Calculated properties

[SevenNet-l3i5 (machine-learned potential)] BaSrSnS4 (I4mm): volume = 27.8 Å³ per atom
[PET-OMAD-S (machine-learned potential)] Ag2HgSiS3Te (Cm): volume = 23.4 Å³ per atom
[EAM (force field)] W3Co2Al3 (P-62m), -2.4% equibiaxial strain in (11-20) (remark: doubtful: the cells may differ in a second way, such as a distortion that only some of them made, so their differences needn't come from the stated change): volume = 16.0 Å³ per atom
[PBEsol] A15 Mo3Al (Pm-3n), +2.25% biaxial strain in the (111) plane: volume = 15.3 Å³ per atom
[r2SCAN] TaRu4Ge3 (I4/mmm): volume = 14.3 Å³ per atom
[r2SCAN] Mg2AgAlS4 (Aem2): volume = 21.9 Å³ per atom
[PBEsol] LaSc2Si4 (Immm), -1% equibiaxial strain in (001): volume = 18.8 Å³ per atom
[PBEsol] InGaS3 (P6_1), under uniaxial strain of -4.5% in the [0001] direction: volume = 22.8 Å³ per atom
[PBEsol] Heusler TiCu2Al, +1.2% equibiaxial strain in (111): volume = 13.5 Å³ per atom; vs observed: unstrained TiCu2Al (Fm-3m): volume 13.66 Å³/atom (diffraction)
[r²SCAN+rVV10] C2I4O2Pt2 (C2/c), at 4 gigapascals: volume = 23.3 Å³ per atom
[LDA] beta-cristobalite SiO2 (I-42d), +1.2% equibiaxial strain in (100): volume = 13.4 Å³ per atom; vs observed: unstrained SiO2 (P3221): volume 12.56 Å³/atom (diffraction)
[SevenNet-l3i5 (machine-learned potential)] CaLa2O4 (Cmcm): volume = 16.8 Å³ per atom
[SevenNet-0 (machine-learned potential)] Zr3Ni2Cu (P4/mmm): volume = 16.8 Å³ per atom
[HSE06+D3] C2H8MgN2O4Se2 (P2_1/c), at 8 gigapascals: volume = 9.7 Å³ per atom
[HSE06] W4Nb5 (P-3m1): volume = 16.8 Å³ per atom
[PET-MAD-S 1.6 (machine-learned potential)] Sr3MoO6 (C2/m): volume = 14.8 Å³ per atom